Computed values

Sc2PBi in R-3m by r2SCAN -> formation energy -1.24 eV/atom
TaNbN2 in Imm2 by SevenNet-l3i5 (machine-learned potential) -> formation energy -0.98 eV/atom
Al5AsSe4 in Immm by r2SCAN-L -> formation energy -0.43 eV/atom
TiTaAl4 in Cmcm by SCAN+rVV10 (remark: doubtful: it includes the strain energy of another functional's geometry) -> formation energy -0.37 eV/atom
Ti2IrRh in Cmcm by BEEF-vdW (remark: doubtful: it includes the strain energy of another functional's geometry) -> formation energy -0.79 eV/atom
Mo2STe3 in Pmn21 by rev-vdW-DF2 -> formation energy -0.43 eV/atom
LaScPd10Ge4 in C2/m by optB88-vdW (remark: doubtful: it includes the strain energy of another functional's geometry) -> formation energy -0.55 eV/atom
SnPtS2Se2 in C2/m, 2D slab, layer number N = 1 by rev-vdW-DF2 -> formation energy -0.36 eV/atom
CaNiIn4 in Cmcm by PBEsol -> formation energy -0.34 eV/atom
K2MnReF12 in R-3m by MS-PBEl (remark: doubtful: it includes the strain energy of another functional's geometry) -> formation energy -2.28 eV/atom
Rb4GeO4 in P-1 by PBEsol -> formation energy -1.68 eV/atom
BaIrAl4 in Pmma by PBEsol -> formation energy -0.54 eV/atom
Tl2SiSe3 in P-1 by HSE06 -> formation energy -0.55 eV/atom
Zr3Co2Cu3 in P-62m by MACE-MPA-0 (machine-learned potential) -> formation energy -0.22 eV/atom
Ag2InGaTe4 in I-42m by PET-OMat-S (machine-learned potential) -> formation energy -0.28 eV/atom
β′-TiCu4 by OFR2 (remark: doubtful: it includes the strain energy of another functional's geometry) -> formation energy -0.09 eV/atom; vs observed: TiCu4 (Pnma): formation enthalpy -0.05731 eV/atom (calorimetry)